Calculated properties

PBEsol predicts that Th$_3$Si$_2$ (P4/mbm) has a formation energy of -0.7 eV/atom. In experiments on it, the formation enthalpy is -0.5796 eV/atom (298 K).
optB88-vdW predicts that L12 TaRh$_3$ (Pm$\bar{3}$m) has a formation energy of -0.6 eV/atom.
revTPSS predicts that ThO$_2$ (Fm$\bar{3}$m) has a formation energy of -3.9 eV/atom. When it is measured, the formation enthalpy is -1226 kJ/mol (298.15 K).
revPBE+D3 predicts that Sc$_5$Pb$_3$ (P6$_3$/mcm) has a formation energy of -0.5 eV/atom. When it is measured, the formation enthalpy is -0.635 eV per atom (give or take 0.03, by direct synthesis calorimetry).